First-principles data

crystal & space group & case & functional & result & measured \\
\hline
rhombohedral SnCaN2 & R-3m & - & r²SCAN+rVV10 & crystal density 5.98 g/cm³; ΔE vs. competing phases -126 meV atom⁻¹; E$_{coh}$ 4.50 eV/atom & - \\
Cs$_{4}$Te$_{2}$Se$_{3}$S & Pm & - & DD-RSH-CAM with spin-orbit coupling & calculated excess of the smallest direct bandgap over the fundamental bandgap at the DD-RSH-CAM level 0.00 eV & - \\
Na$_{2}$Ni$_{2}$Co$_{3}$AlO$_{12}$ & C2/m & double counting: fixed, bands: r2scan, kelvin: 600 & r²SCAN+DMFT at 600 K with a fixed double counting & resistivity change with the assumed scattering rate scaled by 0.1 49 % & - \\
AgBSe$_{2}$ & I-42d & - & r²SCAN+rVV10 & crystal density 6.10 g/cm³; E$_{coh}$ 3.85 eV/atom & - \\
FeVO$_{4}$-I & - & - & r²SCAN+U & highest magnetic moment on any atom 3.99 μ_B; saturation magnetic polarisation J$_{s}$ 0.00 T; energy of the lowest non-ferromagnetic order relative to the ferromagnetic state -10 meV per magnetic atom & ordered moment 4.51 μB (for Fe, the largest of three sites, along the ellipse's major axis, at 2 K, by neutron diffraction) \\
Co$_{4}$Al$_{2}$O$_{9}$ & P-3c1 & - & HSE06 hybrid DFT & calculated smallest direct gap 4.03 eV & - \\
Th3P4-type Th$_{3}$As$_{4}$ & - & temperature: 300 & derived from AMSET without the carriers' screening of phonons (r²SCAN's bands fitted to HSE06's, with spin-orbit coupling), and from the phonons' Boltzmann equation (r²SCAN) & p-type zT_max at 600 K with κ$_{lat}$ extrapolated from 300 K 0.99 & - \\
Ba$_{12}$PdAu$_{6}$ & R-3 & - & r2SCAN meta-GGA & cell volume per atom 43.6 Å³/atom & - \\
TaNb$_{2}$N$_{4}$ & P4/mmm & - & r2SCAN meta-GGA & E$_{form}$ -1.11 eV/atom & - \\
Ni$_{2}$GaO$_{4}$ & Fd-3m & - & r2SCAN meta-GGA & compression modulus 215 GPa & - \\
BaFe$_{2}$N$_{2}$ & C2/c & temperature: 300 & Boltzmann equation in PET-OMat, on a structure that the potential relaxed and DFT didn't & isotropic average of the lattice thermal conductivity κ$_{l}$ at 300 K from MLP-based BTE calculations 3.18 W/(m K); largest principal value of the lattice thermal conductivity tensor at 300 K (machine learning interatomic potential, phonon BTE) 3.45 W/(m K); min. principal κ$_{L}$ (300 K, BTE, MLIP) 2.79 W/(m K); ratio of largest to smallest principal lattice thermal conductivity at 300 K from the phonon Boltzmann equation with a machine-learnt potential 1.24; average isotopically pure lattice thermal conductivity at 300 K (BTE, machine-learning potential) 3.19 W/(m K); average phonon broadening relative to mode frequency at 300 K from the BTE with a machine-learning force field 2.26 % & - \\
Nb$_{5}$AlSb$_{2}$ & I4/mcm & (1 1 0) slab & r²SCAN+rVV10 & WF 4.35 eV & - \\
Sn2GeTe3 & P3m1 & - & HSE06 hybrid DFT & calculated smallest direct gap 0.61 eV & - \\
CoTe & F-43m & - & r²SCAN+rVV10 & highest magnetic moment on any atom 2.17 μ_B; saturation magnetic polarisation J$_{s}$ 0.00 T; energy of the lowest non-ferromagnetic order relative to the ferromagnetic state -194.5 meV per magnetic atom & - \\
Cu$_{5}$Zn$_{3}$FeS$_{9}$ & P31m & (10-10) slab & r2SCAN meta-GGA & WF 5.95 eV & - \\
HBO & Pmmn & - & HSE06+D3 & calculated smallest direct gap 7.06 eV; crystal density 1.48 g/cm³; ΔE vs. competing phases 87 meV atom⁻¹ & - \\